DFT results

[revPBE+D3] jeppeite (K2Ti6O13) [C2/m]: unit-cell parameter a = 15.623 Å, b-axis length = 3.801 Å, unit-cell parameter c = 9.153 Å, interaxial angle β = 99.96 degrees
[DFT-r2SCAN] D022 TiAl3: unit-cell parameter a = 3.826 Å, unit-cell parameter c = 8.580 Å [experiment: a = 3.849 Å (tetragonal)]
[DFT-PBE] half-Heusler MnNiSb [F-43m]: unit-cell parameter a = 5.909 Å [experiment: a = 5.945 Å (295 K, powder X-ray diffraction)]
[r²SCAN+D4] Cs2ZnGe3Se8 [P212121]: unit-cell parameter a = 7.604 Å, b-axis length = 12.717 Å, unit-cell parameter c = 17.727 Å [experiment: a = 7.576, b = 12.619, c = 17.654 Å (293 K, diffraction, on the paper's own axes)]